Calculated properties

HfZrSe₂Te₂, two-dimensional crystal; DFT-PBE; WF 4.84 eV
simple cubic bismuth in Pm-3m, #221; DFT (LDA); density of states N(E) averaged over approximately E_F ± 0.2 eV 0.513 states/eV per atom; average band velocity magnitude at E_F 17.73 10⁵ m/s
TiTaAlC in P-6m2, #187; MACE-MPA-0 (machine-learned potential); formation energy from the elements -0.66 eV per atom
SnGe₂SiO₈ in C2, #5; DFT-PBEsol; calculated energy gap 2.88 eV
Ge3Si3N8 in C2; PET-MAD-S 1.6 (machine-learned potential); formation energy from the elements -0.67 eV per atom
MoSTe in P3m1, #156, (0001)-plane biaxial strain: -1%; DFT (LDA); density of states N(E) averaged over approximately E_F ± 0.4 eV 0.126 states/eV per atom
alpha-NaOH in Cmcm, started as P21/m; DFT-PBE; total-energy difference E − E_Cmcm 0.00 meV atom⁻¹
TaTiSi₂ in Cmmm, #65, in the ZrTiSi₂ lattice; DFT-r2SCAN; average nearest-neighbor distance 2.668 Å; mean Ta-site bond distance (CN = 12) 2.879 Å
Cd3HgO4 in Pm-3m; WC; density of states N(E) averaged over approximately E_F ± 0.4 eV 0.096 states/eV per atom
ordered Mg₀.₅Cd₀.₅Te in P-4m2, #115; DFT-PBE; static dielectric constant ε_0 9.8
ordered Ge₀.₅Si₀.₅O₂ in Cmmm, #65, uniaxial strain ε = +2.4% along [001]; MACE-MPA-0 (machine-learned potential); E(ε) − E(0) 7.183 meV atom⁻¹; uniaxial tensile stress (negative in compression) 10.58 GPa
Ta₂W₂Ge₃Si₅ in Pm, #6, uniaxial strain ε = +3.6% along [001]; DFT (LDA); density of states N(E) averaged over approximately E_F ± 0.4 eV 0.258 states/eV per atom
anatase titania in I4₁/amd, #141; DFT (LDA); effective mass of electrons 0.54 mₑ [experimental value: electron mass = 1 m_e (anatase, approximate)]
Ti₃Ta₂Al₁₁ in P4mm, #99; DFT-r2SCAN (remark: doubtful: it includes the strain energy of another functional's geometry); formation energy from the elements -0.40 eV per atom
B2 ScRu; DFT-PBE; density of states N(E) averaged over approximately E_F ± 0.2 eV 0.873 states/eV per atom; average band velocity magnitude at E_F 5.411 10⁵ m/s
In₂GaPSb₂ in I-4m2, #119, uniaxial strain ε = -2% along [001]; DFT-r2SCAN (remark: without LO-TO splitting); top zone-centre optical mode 288 cm⁻¹
CaZnO₂ in R-3m, #166; LAK; volume 12.0 A^3/atom
Li₂TaNbP₂F₂ in P-6m2, #187; SevenNet-0 (machine-learned potential); formation energy from the elements -1.25 eV per atom
hcp iridium, (11-20)-plane biaxial strain: +3%; DFT-PBEsol (remark: doubtful); average band velocity magnitude at E_F 4.938 10⁵ m/s
CsCl-type AgCd; PBEsol+D3(BJ); C44 70.77 GPa
magnesium tin nitride (MgSnN₂) in P3m1, #156; MACE-MPA-0 (machine-learned potential); volume 14.5 A^3/atom
wurtzite magnesium telluride, (10-10)-plane biaxial strain: -3%; DFT-PBE; volume 33.4 A^3/atom [experimental value: unstrained MgTe (P63mc): volume = 32.42 Å³/atom (diffraction)]
YScInN3 in C2/m, C2/m order with 57% unlike pairs; DFT-PBEsol; volume 12.7 A^3/atom
Na₂TaNbO₆ in R3, #146; MACE-MPA-0 (machine-learned potential) (remark: without LO-TO splitting); top zone-centre optical mode 771 cm⁻¹